With r²SCAN, we obtain for TiTaCoSi<sub>2</sub> (#119) a density of states within about 0.2 eV of the Fermi energy of 0.617 states/eV per atom, a spin polarization ratio near the Fermi energy of 29.14 % and a largest atomic spin magnetic moment of 1.459 μB. Calculations on Cu<sub>3</sub>Ag<sub>2</sub>In (#5) with GGA-PBEsol yield a density of states within about 0.2 eV of the Fermi energy of 0.283 states/eV per atom. Calculations on CuIr<sub>7</sub> (#225) (biaxially strained by -3% in the (001) plane, cell otherwise fixed) with LDA (remark: doubtful: the average over energy may be far from the value at the Fermi level itself, and can even change the other way) yield a density of states within about 0.2 eV of the Fermi energy of 1.213 states/eV per atom. Calculations on NpAl<sub>3</sub> (#221) (uniaxially strained by +4.5% along [110]) with GGA-PBEsol (remark: not the ground state) yield a density of states within about 0.2 eV of the Fermi energy of 1.852 states/eV per atom, a mean Fermi velocity ⟨v<sub>F</sub>⟩ of 1.264 10⁵ m/s, a spin polarization ratio near the Fermi energy of 70.87 %, a largest atomic spin magnetic moment of 3.335 μB, a strain energy per atom of 15.16 meV per atom and a tension-positive uniaxial stress of 5.296 GPa. Measurements on NpAl3 (Pm-3m) find an ordered moment of 1.3 μB (for Np, roughly, at a low temperature, by neutron diffraction and Mössbauer spectroscopy, on a polycrystal). Calculations on IrPdSi2 (Pmc21) with GGA-PBEsol (remark: doubtful: the average over energy may be far from the value at the Fermi level itself, and can even change the other way) yield a density of states within about 0.2 eV of the Fermi energy of 0.214 states/eV per atom. With LDA, we obtain for Fe<sub>4</sub>TiSi<sub>3</sub> (#123) a density of states within about 0.2 eV of the Fermi energy of 0.271 states/eV per atom. With r²SCAN, we obtain for TaTcIrIn (#131) a density of states within about 0.2 eV of the Fermi energy of 0.120 states/eV per atom. With AM05, we obtain for Sc<sub>4</sub>Pd<sub>3</sub> (#166) a density of states within about 0.2 eV of the Fermi energy of 0.859 states/eV per atom. Calculations on Zr<sub>5</sub>Rh<sub>4</sub>Co (#123) with WC yield a density of states within about 0.2 eV of the Fermi energy of 0.955 states/eV per atom. With GGA-PBEsol, we obtain for MgMoF6 (R-3) a density of states within about 0.2 eV of the Fermi energy of 0.873 states/eV per atom, a spin polarization ratio near the Fermi energy of 100 % and a largest atomic spin magnetic moment of 1.241 μB. Calculations on Mo<sub>2</sub>Si (#162) (biaxially strained by +1.5% in the (0001) plane, cell otherwise fixed) with GGA-PBEsol yield a density of states within about 0.2 eV of the Fermi energy of 0.459 states/eV per atom, a strain energy per atom of 7.507 meV per atom and a mean in-plane stress (negative in compression) of 4.775 GPa. Calculations on Nb<sub>3</sub>CN<sub>2</sub> (#71) (applied [010]–[001] shear of +3%) with rVV10 yield a density of states within about 0.2 eV of the Fermi energy of 0.381 states/eV per atom. Calculations on V<sub>3</sub>Mo<sub>3</sub>Ge<sub>2</sub> (#25) with LDA yield a density of states within about 0.2 eV of the Fermi energy of 0.422 states/eV per atom. Calculations on MgPt<sub>4</sub>PdSb (#123) (+1.5% isotropic strain within the (001) plane) with r²SCAN yield a density of states within about 0.2 eV of the Fermi energy of 0.371 states/eV per atom, a strain energy per atom of 5.149 meV per atom and a mean in-plane stress (negative in compression) of 3.100 GPa. Calculations on Sc<sub>2</sub>MnNi<sub>2</sub> (#71) with BEEF-vdW (remark: not the ground state) yield a density of states within about 0.2 eV of the Fermi energy of 0.935 states/eV per atom, a spin polarization ratio near the Fermi energy of -14.64 % and a largest atomic spin magnetic moment of 3.324 μB. With GGA-PBEsol, we obtain for plutonium monosulfide (PuS) (#194) (initially wurtzite) a density of states within about 0.2 eV of the Fermi energy of 3.113 states/eV per atom, a mean Fermi velocity ⟨v<sub>F</sub>⟩ of 0.668 10⁵ m/s, a spin polarization ratio near the Fermi energy of 93.18 %, a largest atomic spin magnetic moment of 5.428 μB and a total energy with respect to the Pm-3m structure of 69.98 meV per atom. Calculations on FeIr<sub>4</sub>In<sub>3</sub> (#123) with HSE06 yield a density of states within about 0.2 eV of the Fermi energy of 0.257 states/eV per atom, a spin polarization ratio near the Fermi energy of -17.32 % and a largest atomic spin magnetic moment of 3.759 μB. Calculations on Sc<sub>3</sub>HfAg<sub>4</sub> (#123) with BLYP yield a density of states within about 0.2 eV of the Fermi energy of 1.115 states/eV per atom. Calculations on BaTiP<sub>2</sub> (#166) with r2SCAN+SOC yield a density of states within about 0.2 eV of the Fermi energy of 0.219 states/eV per atom and a mean Fermi velocity ⟨v<sub>F</sub>⟩ of 4.890 10⁵ m/s. Calculations on Sc<sub>5</sub>C (#166) (applied [11-20]–[1-100] shear of +3%) with GGA-PBEsol yield a density of states within about 0.2 eV of the Fermi energy of 1.362 states/eV per atom, a strain energy per atom of 2.478 meV per atom and a shear stress σ<sub>s</sub> of 1.272 GPa. With r²SCAN, we obtain for HfZr<sub>4</sub>Zn (#123) (+1.5% isotropic strain within the (100) plane) a density of states within about 0.2 eV of the Fermi energy of 1.242 states/eV per atom, a strain energy per atom of 4.301 meV per atom and a mean in-plane stress (negative in compression) of 2.237 GPa. With GGA-PBEsol, we obtain for LaRu2Ga (Cmcm) a density of states within about 0.2 eV of the Fermi energy of 0.782 states/eV per atom. Calculations on Mg<sub>5</sub>RhAg (#123) with HSE12s yield a density of states within about 0.2 eV of the Fermi energy of 0.351 states/eV per atom, a G<sub>H</sub> of 20.92 GPa, a Hill Young's modulus E<sub>H</sub> of 55.89 GPa, an elastic tensor component C<sub>11</sub> of 95.83 GPa, an elastic tensor component C<sub>12</sub> of 29.52 GPa and an elastic tensor component C<sub>13</sub> of 47.84 GPa. With GGA-PBEsol, we obtain for Ir7Al3 (C2/m) (on the lattice of Pt7Al3) a density of states within about 0.2 eV of the Fermi energy of 0.715 states/eV per atom.